DFT results

compound & space group & system & measured & method & remark & result \\
\hline
Au1 Cs3 Ge4 & Pmmn, No. 59 & - & volume 35.69 Å³/atom (diffraction) & r2SCAN & - & average volume per atom 36.7 Å³/atom \\
Cu4As6N12O & I-43m & at 3 GPa & - & r2SCAN & - & average volume per atom 12.6 Å³/atom \\
Br1 Cu2 Ga4 I1 S6 & P1, No. 1 & at a pressure of 1.5 GPa & - & r2SCAN & - & CBM effective mass 0.26 mₑ \\
Hf1 N2 Si1 V4 & P$\bar{6}$m2, No. 187 & - & - & HSE12s & - & density of states within about 0.2 eV of the Fermi energy 0.506 states/eV per atom \\
Pb5 Se2 Sn2 Te5 & R3m, No. 160 & - & - & PBEsol & doubtful: the gap is so narrow that the bands may be inverted & CBM effective mass 0.11 mₑ \\
copper aluminum disulfide (CuAlS$_2$) & Pmn2$_1$, No. 31 & - & - & HSE06 & - & optical transition energy (median) 7.062 eV \\
H2Ca2O3 & P-3m1 & +1.6% uniaxial strain along [11-20] & - & HLE17 & - & CBM effective mass 0.61 mₑ \\
N2 Ru1 V1 Zr1 & R3m, No. 160 & at the lattice parameters of RuZrNbN$_2$ & - & r2SCAN & - & net magnetic moment μ 0.45 μB per atom \\
CrPb4S2Te3 & I4mm & - & - & PBEsol+DMFT & - & largest screened d-shell local moment in the paramagnetic phase 4.195 Bohr magnetons; max. d-shell μ$_{inst}$ 4.294 Bohr magnetons \\
LaCu2BiO2Te2 & Cmm2 & Cmm2 order & - & HSE06 & - & calculated energy gap 1.26 eV \\
Bi3 Cd4 Cs1 & P4/mmm, No. 123 & uniaxial strain ∥ [110]: +1.2% & - & AM05 & - & average volume per atom 33.5 Å³/atom \\
Ge1 Sc1 Si1 & Cmcm, No. 63 & - & - & HSE06 & doubtful & density of states within about 0.2 eV of the Fermi energy 0.348 states/eV per atom \\
Hf1 Nb1 Pb1 Ti1 & P4mm, No. 99 & - & - & PBEsol & - & density of states within about 0.2 eV of the Fermi energy 0.703 states/eV per atom; Fermi-surface average of v$_F$ 3.744 10⁵ m/s; arithmetic mean of the Voigt and Reuss shear moduli 52.27 GPa; Young's modulus (Voigt–Reuss–Hill average) 137.1 GPa; elastic stiffness coefficient c$_{11}$ 177.5 GPa; elastic stiffness coefficient c$_{12}$ 106.8 GPa \\
Hf2VSi2Ge & Cmmm & - & - & PBEsol & - & formation energy -0.41 eV atom⁻¹ \\
NdMg2La & Fm-3m & - & - & r2SCAN & not the ground state & average volume per atom 31.7 Å³/atom \\
MgZnHg2SeTe3 & Pm & - & - & PBEsol & - & average volume per atom 30.8 Å³/atom \\